First-principles data

At the DFT-r2SCAN level, YSc3Au4 (No. 166) shows an electrons per atom (filled shells, Y 4d) of 2.3, a band centre from the Fermi level (filled shells, Y 4d) of -2.59 eV, an electrons per atom (filled shells, Sc 3d) of 1.8, a band centre from the Fermi level (filled shells, Sc 3d) of -2.43 eV, an electrons per atom (filled shells, Au 5d) of 9.6 and a band centre from the Fermi level (filled shells, Au 5d) of -5.18 eV.
According to DFT-r2SCAN, C54 TiSi2 (No. 70) has a unscreened plasma energy of free electrons of 5.32 eV, a least unscreened plasma energy over polarisations of 5.07 eV, a lowest plasmon of 19.50 eV, a sunlight absorbed by an opaque piece of 46 %, a daylight through a 10 nm film of 23 % and a width of hyperbolic range of 0.00 eV. As measured, TiSi2 (Fddd) has a plasma energy of 4.2 eV (Drude fit to optical constants).
According to DFT-r2SCAN, NaErP4O12 (No. 14) has a distance to the next valence band of 0.00 eV.
According to DFT-r2SCAN, Ti5Ta5Si6 (No. 38) has a nearest neighbours (Ti–Ti) of 2.52 Å, a nearest neighbours (Ta–Si) of 2.58 Å and a nearest neighbours (Ti–Si) of 2.58 Å.
According to r²SCAN+rVV10 shifted to the HSE06 gap, RbCrP2Se2S5 (No. 5) has a refractive index at long wavelengths of 2.35, an electronic permittivity of 5.51, a refractive index at 589 nm of 2.51, a birefringence at long wavelengths of 0.169, a birefringence at 589 nm of 0.232 and a Abbe number of 9.3.
According to DFT-r2SCAN, Gd3Mg3PtGe2 (No. 189) has a magnetic moment of 0.00 μB per atom.
According to DFT-r2SCAN, ScMgPdPt (No. 216) has a formation energy of -1.01 eV per atom.
At the DFT-r2SCAN level, CaMg2Al9 (No. 166) shows a plasma frequency of 6.11 eV, a rms Fermi velocity of 8.09 ×10⁵ m/s, a resistivity times mean free path of 11.5 ×10⁻¹⁶ Ω m², a lowest plasma frequency of 5.87 eV, a highest plasma frequency of 6.55 eV and a resistivity times mean free path along best axis of 10.2 ×10⁻¹⁶ Ω m².